Computed values

bcc Sr / PET-OMAD-S (machine-learned potential) / volume 51.1 Å³/atom [experimental value: Sr (Fm-3m): volume = 56.32 Å³/atom (diffraction)]
Sr3NBi (Pm-3m) / LDA / volume 26.8 Å³/atom
InGaNSb (R3m) / r²SCAN / volume 21.7 Å³/atom
Be (P63/mmc), -1.5% biaxial strain in the (10-10) plane / MACE-MPA-0 (machine-learned potential) / volume 7.6 Å³/atom [experimental value: unstrained Be (P63/mmc): volume = 8.11 Å³/atom (diffraction)]
In2Sn (Fm-3m, no. 225) / GGA-PBEsol / volume 30.0 Å³/atom
MgZn2S3 (I-4m2, no. 119) / GGA-PBEsol / volume 20.3 Å³/atom
rock salt CaSe / LDA / volume 24.3 Å³/atom
L10 TiAl / vdW-DF-cx / volume 15.9 Å³/atom
AlB3N4 (P-4m2, no. 115), -2.25% biaxial strain in the (100) plane / GFN1-xTB (tight binding) / volume 6.9 Å³/atom
NaLi7Se4 (P-43m, no. 215) / GGA-PBEsol / volume 18.7 Å³/atom
rock-salt MgS (Fm-3m) / PBEsol+D3(BJ) / volume 16.7 Å³/atom [experimental value: volume = 17.61 Å³/atom (diffraction)]
cristobalite-like BPO4, +3% biaxial strain in the (100) plane / MACE-MPA-0+D3(BJ) (machine-learned potential) / volume 11.3 Å³/atom [experimental value: unstrained BPO4 (I-4): volume = 10.38 Å³/atom (diffraction)]
TaMoW2 (P4/mmm, no. 123) / MACE-MPA-0 (machine-learned potential) / volume 16.4 Å³/atom
HgBr2 (R-3m, no. 166) / r2SCAN+D3(BJ) / volume 29.8 Å³/atom [experimental value: HgBr2 (Cmc21): volume = 32.73 Å³/atom (diffraction)]
AuIn2 (Fm-3m, no. 225), +3% biaxial strain in the (111) plane / GGA-PBEsol / volume 24.2 Å³/atom [experimental value: unstrained AuIn2 (Fm-3m): volume = 22.91 Å³/atom (diffraction)]
rock salt BaTe (Fm-3m, no. 225) / PET-OMat-S (machine-learned potential) / volume 44.6 Å³/atom [experimental value: volume = 42.62 Å³/atom (diffraction)]
Li2AuGa (F-43m, no. 216) / PET-OMAD-S (machine-learned potential) / volume 14.4 Å³/atom [experimental value: volume = 14.81 Å³/atom (diffraction)]
WC-type MoN (P-6m2, no. 187) / GGA-PBEsol / volume 9.9 Å³/atom [experimental value: MoN (P63mc): volume = 10.01 Å³/atom (diffraction)]
Ta3W3Al2 (R32, no. 155) / r²SCAN / volume 16.3 Å³/atom
zinc blende ZnS, +0.75% uniaxial strain along [111] / GGA-PBEsol / volume 19.2 Å³/atom [experimental value: unstrained ZnS (F-43m): volume = 19.84 Å³/atom (diffraction)]
fluorite-type ScH2 (Fm-3m) / PW91 / volume 9.1 Å³/atom [experimental value: volume = 9.12 Å³/atom (diffraction)]
CsCl-type CoAl / EAM (force field) / volume 13.1 Å³/atom
fluorite-type CoSi2 (Fm-3m) / GGA-PBEsol / volume 12.5 Å³/atom [experimental value: volume = 12.87 Å³/atom (diffraction)]
NbPd2 (Immm, no. 71) / PET-OMAD-S (machine-learned potential) / volume 15.3 Å³/atom
HfZrNi4Si4 (Cmmm, no. 65) / PET-OMAD-S (machine-learned potential) / volume 13.3 Å³/atom
LaZn5 (P6/mmm) / GGA-PBEsol / volume 17.4 Å³/atom [experimental value: volume = 18.36 Å³/atom (296 K, diffraction)]
cubic BaF2 (Fm-3m), at 4 GPa / LDA / volume 17.6 Å³/atom [experimental value: BaF2 (Fm-3m) at ambient pressure: volume = 19.86 Å³/atom (diffraction)]
B1 TiC / rVV10 / volume 10.3 Å³/atom [experimental value: volume = 10.13 Å³/atom (diffraction)]
L12 TaCo3, +1% uniaxial strain along [001] / PET-OMat-S (machine-learned potential) / volume 12.0 Å³/atom [experimental value: unstrained TaCo3 (Pm-3m): volume = 12.36 Å³/atom (diffraction)]
YP (Fm-3m, no. 225) / GGA-PBE / volume 22.8 Å³/atom [experimental value: volume = 22.57 Å³/atom (diffraction)]
NaNCO (R3m, no. 160), -1% biaxial strain in the (11-20) plane / r²SCAN / volume 13.6 Å³/atom [experimental value: unstrained NaNCO (R3m): volume = 13.93 Å³/atom (diffraction)]
bromargyrite (AgBr) / GGA-PBEsol / volume 22.8 Å³/atom [experimental value: volume = 24.07 Å³/atom (diffraction)]